Calculated properties

Ti2CN4 (P-3m1)
functional: LDA
formation energy: -1.1 eV atom⁻¹

α-Sn (Fd-3m), +2% biaxial strain in the (111) plane
functional: PBEsol
density of states within about 0.2 eV of the Fermi energy: 0.089 states/eV per atom
strain-induced change in total energy: 6.445 meV/atom
average in-plane normal stress (+ tensile, − compressive): 1.594 GPa

Mg2Si (Fm-3m), +3% biaxial strain in the (110) plane
functional: PET-OMAD-S (machine-learned potential)
remark: without LO-TO splitting
highest phonon wavenumber at q = 0 (without LO–TO splitting): 275 cm⁻¹
observed: unstrained Mg2Si (Fm-3m): highest zone-centre phonon = 266.9 cm⁻¹ (300 K, infrared-active TO mode)

monoclinic copper silver sulfide CuAgS (C2/m)
functional: vdW-DF-C09
cell volume per atom: 15 Å^3/atom
observed: CuAgS (Pmc21): volume = 17.58 Å³/atom (13 K, diffraction)

PbTe2 (Pnnm)
functional: TASK
calculated E_gap: 1.0 eV

cubic zinc germanide Zn2Ge (Fm-3m)
functional: LDA
lowest optical-branch frequency at the BZ center (negative for an imaginary mode): 130.7 cm⁻¹

rhombohedral TiO2 (titanium dioxide) (R3m)
functional: r²SCAN+D3(BJ)
theoretical density: 3.925 g/cc
mean nearest-neighbour distance: 1.992 Å
a: 2.859 Å
length of lattice vector c: 14.31 Å
mean distance between the titanium site and the 6 closest atoms: 1.992 Å
observed: TiO2 (phase not stated): density = 4.26 g/cm³

orthorhombic nickel copper germanide NiCuGe (Amm2)
functional: r2SCAN
lowest optical-branch frequency at the BZ center (negative for an imaginary mode): 70.56 cm⁻¹